{"compound": "ordered SnSe1.25S0.75", "space_group": "Cm, #8", "system": "uniaxial strain ε = +1.5% along [001]", "method": "MACE-MPA-0+D3(BJ) (machine-learned potential)", "mean atomic volume [Å^3/atom]": 24.6}
{"compound": "H2LiZn", "space_group": "P4/mmm, #123", "method": "vdW-DF", "mean atomic volume [Å^3/atom]": 9.8}
{"compound": "Ca3Ga", "space_group": "Fm-3m", "method": "PBEsol", "mean atomic volume [Å^3/atom]": 29.1}
{"compound": "Cu3Li", "space_group": "I4/mmm, #139", "method": "PBE+D3(BJ)", "mean atomic volume [Å^3/atom]": 11.3}
{"compound": "zinc-blende gallium nitride", "space_group": "F-43m, #216", "system": "uniaxial strain ε = +2.25% along [001]", "method": "PBE", "mean atomic volume [Å^3/atom]": 11.9, "expt.": "unstrained GaN (P63mc): volume 11.52 Å³/atom (diffraction)"}
{"compound": "Pd4Se", "space_group": "P-42_1c, #114", "method": "PET-OMAD-S (machine-learned potential)", "mean atomic volume [Å^3/atom]": 15.4}
{"compound": "AgAsClIn", "space_group": "I2_12_12_1, #24", "system": "-1.5% (001) biaxial strain", "method": "PBEsol", "mean atomic volume [Å^3/atom]": 26.9}
{"compound": "AgCd3CoPt3", "space_group": "P4mm, #99", "method": "PBE", "mean atomic volume [Å^3/atom]": 17.1}
{"compound": "Co2Ni3Si10", "space_group": "R-3m, #166", "system": "-1.6% (0001) biaxial strain", "method": "GFN1-xTB (tight binding)", "remark": "doubtful: it relaxed to a cell whose proportions differ from the given one's by over 8%", "mean atomic volume [Å^3/atom]": 15.3}
{"compound": "CoNi3Si8", "space_group": "Pmmm", "system": "+1.2% uniaxial strain along [001]", "method": "PBEsol", "mean atomic volume [Å^3/atom]": 12.9}
{"compound": "ordered Hf0.25Ti0.75", "space_group": "P4/mmm, #123", "method": "r2SCAN", "mean atomic volume [Å^3/atom]": 18.6}
{"compound": "Fe2Pt3PdNi2", "space_group": "Pmm2", "method": "EAM (force field)", "mean atomic volume [Å^3/atom]": 12.8}
{"compound": "GeN2OSi", "space_group": "Cc, #9", "system": "uniaxial strain ε = -1% along [010]", "method": "MACE-MPA-0+D3(BJ) (machine-learned potential)", "mean atomic volume [Å^3/atom]": 12.8}
{"compound": "SiO2 (silica)", "space_group": "P6_222, #180", "system": "uniaxial strain ε = -3% along [1-100]", "method": "Tersoff (force field)", "mean atomic volume [Å^3/atom]": 14.1, "expt.": "unstrained SiO2 (P6222): volume 13.23 Å³/atom (diffraction)"}
{"compound": "ordered SnS0.25Se0.25Te0.5", "space_group": "P2/m, #10", "method": "optB88-vdW", "mean atomic volume [Å^3/atom]": 30.7}
{"compound": "La3NbO7", "space_group": "Cmcm", "system": "+3% biaxial strain in the (001) plane", "method": "PBE", "mean atomic volume [Å^3/atom]": 15.9, "expt.": "unstrained La3NbO7 (Cmcm): volume 15.01 Å³/atom (diffraction)"}
{"compound": "AsIn3Sb2", "space_group": "P3m1, #156", "method": "PBEsol", "mean atomic volume [Å^3/atom]": 32.5}
{"compound": "S2Se2TaW", "space_group": "P-6m2, #187", "system": "uniaxial strain ε = +0.8% along [11-20]", "method": "PBE+D3(BJ)", "mean atomic volume [Å^3/atom]": 19.4}
{"compound": "C2InSc6Sn", "space_group": "Fm-3m, #225", "system": "uniaxial strain ε = -1% along [110]", "method": "MACE-MPA-0 (machine-learned potential)", "mean atomic volume [Å^3/atom]": 18.5}
{"compound": "CoNi4Si10", "space_group": "R-3m, #166", "system": "-2.4% (0001) biaxial strain", "method": "PET-OMat-S (machine-learned potential)", "mean atomic volume [Å^3/atom]": 12.9}
{"compound": "ordered Ta0.6Nb0.4C", "space_group": "C2/m, #12", "system": "+2.4% (001) biaxial strain", "method": "PET-OMat-S (machine-learned potential)", "mean atomic volume [Å^3/atom]": 11.7}
{"compound": "Al9Ni2Pt", "space_group": "P4/mmm, #123", "method": "PBE", "mean atomic volume [Å^3/atom]": 14.6}
{"compound": "ordered MoS1.5Se0.5", "space_group": "P2_1/m, #11", "method": "MACE-MPA-0+D3(BJ) (machine-learned potential)", "mean atomic volume [Å^3/atom]": 18.3}
{"compound": "Si2N2O", "space_group": "Cmc21", "system": "+1% uniaxial strain along [001]", "method": "PET-OMat-S (machine-learned potential)", "mean atomic volume [Å^3/atom]": 12.3, "expt.": "unstrained Si2N2O (Cmc21): volume 11.76 Å³/atom (diffraction)"}
{"compound": "ordered Zr0.75Ti0.25O2", "space_group": "I-42m, #121", "system": "-1% (110) biaxial strain", "method": "rigid-ion Morse (force field)", "mean atomic volume [Å^3/atom]": 11.1}
{"compound": "cubic perovskite thallium cadmium chloride", "method": "r2SCAN+rVV10", "mean atomic volume [Å^3/atom]": 27.4, "expt.": "TlCdCl3 (Pnma): volume 26.44 Å³/atom (diffraction)"}
{"compound": "NbS6Sn2", "space_group": "P-3m1, #164", "method": "rVV10", "mean atomic volume [Å^3/atom]": 22.4}
{"compound": "Al3N8Ta3", "space_group": "Pm, #6", "method": "PBEsol", "mean atomic volume [Å^3/atom]": 13.3}
{"compound": "ordered Ge0.125Si0.875", "space_group": "Pmm2, #25", "method": "LDA", "mean atomic volume [Å^3/atom]": 19.8}
{"compound": "alumotantite (aluminum tantalate)", "system": "-3% (100) biaxial strain", "method": "PET-OMat-S (machine-learned potential)", "mean atomic volume [Å^3/atom]": 9.9, "expt.": "unstrained AlTaO4 (Pbcn): volume 10.06 Å³/atom (diffraction)"}
{"compound": "Au4CuAgSn6", "space_group": "P3m1", "system": "+1.5% uniaxial strain along [0001]", "method": "PET-MAD-S 1.6 (machine-learned potential)", "mean atomic volume [Å^3/atom]": 22.4}
{"compound": "B1 cesium iodide", "method": "PBEsol", "mean atomic volume [Å^3/atom]": 55.6, "expt.": "CsI (Pm-3m): volume 47.62 Å³/atom (diffraction)"}